DFT results

optB86b-vdW predicts that TiZrGe [Ima2] has an E_form of -0.6 eV per atom.

OFR2 gives AuCuHgGeS4 [I-4] a mean atomic volume of 21 Å³ per atom.

HSE06 predicts that Ba2YTaO6 (barium yttrium tantalate) [C2/m] has a mean Y-site bond distance (CN = 6) of 2.240 Å.

PET-OMat-S (machine-learned potential) predicts that Ta2MoIr [P4/mmm] has a minimum optical phonon frequency ω_min at the Γ point (imaginary modes negative) of 96.88 cm⁻¹.

r2SCAN+D3(BJ) predicts that TiGeO4 [Pmn21] (remark: doubtful: it includes the strain energy of another functional's geometry) has an E_form of -2.6 eV per atom.

PBEsol+D3(BJ) predicts that Hg4TeSe3 [P-43m] has a mean atomic volume of 29 Å³ per atom.

LDA gives MoRhCu2 [P4/mmm] a mean atomic volume of 13 Å³ per atom.

PET-OMAD-S (machine-learned potential) gives Hf5Zn [P-62m] a mean atomic volume of 20 Å³ per atom.

r2SCAN predicts that Ga2GeTe [I-42d] has an E_form of -0.2 eV per atom.

HSE06 predicts that ScCuIn [P63/mmc] has a theoretical electronic band gap of 0.0 eV.

PBEsol gives Cd4Zn2SeS3Te2 [C2] ((001) in-plane biaxial strain of -4.5%) a mean atomic volume of 25 Å³ per atom.

PBEsol gives PrAuSi [P63mc] a mean atomic volume of 21 Å³ per atom.

PBEsol predicts that RhAl3 [Pm-3n] has a speed of sound (shear waves, polycrystal) of 4.218 km s⁻¹ and a Debye temperature derived from elastic moduli of 571.5 K.

MACE-MPA-0 (machine-learned potential) predicts that Pt2AgCu3 [P4/mmm] has an arithmetic mean of the Voigt and Reuss shear moduli of 52.46 GPa, a Hill-averaged Young's modulus of 140.3 GPa, a single-crystal elastic constant C11 of 232.5 GPa, a single-crystal elastic constant C12 of 80.40 GPa, a single-crystal elastic constant C13 of 129.6 GPa and a single-crystal elastic constant C33 of 155.0 GPa.

WC predicts that CaPd2AsP3 [Imm2] (+2.4% biaxial strain in the (001) plane) has a theoretical electronic band gap of 0.0 eV.

HSE06 predicts that β-TaNO [P21/c] ((001) in-plane biaxial strain of +1%) has a theoretical direct gap E_g,dir of 3.294 eV. Measurements on unstrained TaNO (P21/c) find a smallest direct gap of 2.67 eV (powder, optical).

LDA predicts that CaAgRhH6 [F-43m] (uniaxially strained by -0.75% along [001]) has a mean atomic volume of 9 Å³ per atom.

PBEsol predicts that CsYRuH6 [F-43m] (remark: without LO-TO splitting) has a highest phonon wavenumber at q = 0 (without LO–TO splitting) of 1734 cm⁻¹.

TM predicts that FeSi [Pm-3m] (-1% biaxial strain in the (110) plane) has a theoretical electronic band gap of 0.0 eV. In experiments on unstrained FeSi (cubic, P213), the band gap is 0.06 eV (approximate, below 100 K; gap closes at higher temperature).

BEEF-vdW predicts that cadmoselite (cadmium selenide) has a theoretical direct gap E_g,dir of 0.540 eV. When CdSe (P63mc) is measured, the band gap is 1.74 eV (300 K).

WC gives FeAl (iron monoaluminide) [Cmcm] a net magnetic moment μ of 0.8 μB/atom.

HSE06 predicts that ZrIr2Zn [P4/mmm] has a minimum optical phonon frequency ω_min at the Γ point (imaginary modes negative) of 134.0 cm⁻¹.

AM05 gives ZrSiC2 [P3m1] ((0001) in-plane biaxial strain of -1.2%) an energy relative to the unstrained structure of 2.709 meV atom⁻¹ and an average in-plane stress (tensile positive) of -2.693 GPa.

PBEsol gives PbGe2Te3 [Cm] (-1% biaxial strain in the (001) plane) (remark: without LO-TO splitting) a highest phonon wavenumber at q = 0 (without LO–TO splitting) of 138 cm⁻¹.